Calculated properties

Q: What does r²SCAN+rVV10 give for orthorhombic BaCoO2 (Cmcm, #63)?
A: The magnetic moment is 0.3 μB per atom.

Task: estimate the r²SCAN result for tetragonal CaV2Ga4 (I4/mmm, #139).
Answer: volume 16 Å³ per atom

Task: estimate the r²SCAN+D3(BJ) result for K2NiF4-type Ba2ZrO4 (at 6 GPa) (remark: without LO-TO splitting).
Answer: highest zone-center phonon 574 cm⁻¹

Task: estimate the SevenNet-0 (machine-learned potential) result for cubic ordered Sc3Si0.5Ge0.5C (Fm-3m, #225) (-0.8% biaxial strain in the (001) plane).
Answer: lowest optical phonon at the zone centre (negative if imaginary) -92.75 cm⁻¹

Q: What does r²SCAN give for monoclinic ordered Ga0.5Al0.5As (P21/m, #11)?
A: The formation energy is -0.3 eV per atom.

Task: estimate the r²SCAN result for orthorhombic trititanium aluminide (Pmmn, #59).
Answer: volume 17 Å³ per atom
As measured, Ti3Al (P63/mmc) has a volume of 16.72 Å³/atom (300 K, diffraction).

Task: estimate the PET-OMat-S (machine-learned potential) result for rhombohedral InAu2Sb (R-3m, #166) (+0.8% uniaxial strain along [1-100]) (remark: doubtful: it relaxed to a cell whose proportions differ from the given one's by over 8%; without LO-TO splitting).
Answer: highest zone-center phonon 101 cm⁻¹

Task: estimate the HSE result for tetragonal Sc3RuLi2 (P4/mmm, #123) (remark: doubtful).
Answer: magnetic moment 0.1 μB per atom

Task: estimate the MACE-MPA-0 (machine-learned potential) result for tetragonal HfAu3 (I4/mmm, #139).
Answer: elastic constant C44 64.24 GPa, Poisson's ratio (Hill average) 0.399, longitudinal speed of sound in a polycrystal 3.327 km/s, transverse speed of sound in a polycrystal 1.365 km/s and elastic Debye temperature 174.6 K

Task: estimate the HSE result for Cu2MgSiSe2Te2 (Fmm2) (remark: without LO-TO splitting).
Answer: highest zone-center phonon 394 cm⁻¹

Task: estimate the r²SCAN result for monoclinic Li2Ba2ZrS5 (C2/m, #12) (-0.5% biaxial strain in the (001) plane).
Answer: lowest optical phonon at the zone centre (negative if imaginary) 43.48 cm⁻¹, mean electronic relative permittivity 5.366 and long-wavelength refractive index (mean over directions) 2.317

Q: What does r²SCAN give for tetragonal ordered AlSb0.5As0.5 (P4/mmm, #123) (+2.4% uniaxial strain along [110], other dimensions held)?
A: The mean distance to the nearest neighbour is 2.744 Å, the shortest distance from Al to its first shell of neighbours is 2.744 Å and the longest distance from Al to its first shell of neighbours is 2.834 Å.

Q: What does mBJ give for BeZn2S2Se (I-4m2)?
A: The calculated band gap is 3.8 eV.

Task: estimate the GGA-PBEsol result for Ag2CO3 (P21/m) (+1.5% biaxial strain in the (010) plane, other dimensions held) (remark: without LO-TO splitting).
Answer: highest zone-center phonon 1487 cm⁻¹

Task: estimate the GGA-PBEsol result for trigonal InGa3N3As (P3m1, #156).
Answer: shear modulus (Hill average) 52.95 GPa, Young's modulus (Hill average) 138.7 GPa, elastic constant C11 187.1 GPa, elastic constant C12 83.19 GPa, elastic constant C13 80.42 GPa and elastic constant C33 234.0 GPa

Task: estimate the r²SCAN result for AlB2-type vanadium diboride (P6/mmm, #191) (+3% shear strain between [0001] and [1-100]) (remark: without LO-TO splitting).
Answer: highest zone-center phonon 937 cm⁻¹

Task: estimate the r²SCAN result for tetragonal TiCuAl2 (P4mm, #99).
Answer: density of states within about 0.2 eV of the Fermi level 0.632 states/eV per atom, mean Fermi velocity 4.034 10⁵ m/s, shear modulus (Hill average) 54.10 GPa, Young's modulus (Hill average) 141.2 GPa, elastic constant C11 167.2 GPa and elastic constant C12 92.52 GPa

Task: estimate the HSE06+D3(BJ) result for monoclinic AgBrCl (P21/m, #11) (-1% uniaxial strain along [010]).
Answer: volume 25 Å³ per atom

Task: estimate the LDA result for CsCl-type cobalt monosilicide (Pm-3m, #221) (-1.5% biaxial strain in the (001) plane).
Answer: magnetic moment 0.1 μB per atom

Task: estimate the HSE result for monoclinic Cd3Zn3S2Te4 (Cm, #8) (+1.5% biaxial strain in the (001) plane).
Answer: calculated smallest direct gap 1.056 eV, energy relative to the unstrained cell 3.582 meV/atom and mean in-plane stress, positive in tension 1.304 GPa

Q: What does MACE-MPA-0 (machine-learned potential) give for tetragonal ZrTiPd (P4/nmm, #129) (+0.8% biaxial strain in the (001) plane) (remark: without LO-TO splitting)?
A: The highest zone-center phonon is 267 cm⁻¹.

Task: estimate the GFN1-xTB (tight binding) result for h-boron nitride (+2.4% biaxial strain in the (0001) plane).
Answer: energy relative to the unstrained cell 33.33 meV/atom and mean in-plane stress, positive in tension 22.66 GPa

Q: What does r²SCAN give for monoclinic LiAg2In3O6 (C2/m, #12)?
A: The lowest optical phonon at the zone centre (negative if imaginary) is 62.79 cm⁻¹.

Q: What does r²SCAN+D3(BJ) give for CaSn2Sb (P4/mmm) (-4.5% biaxial strain in the (001) plane)?
A: The volume is 26 Å³ per atom.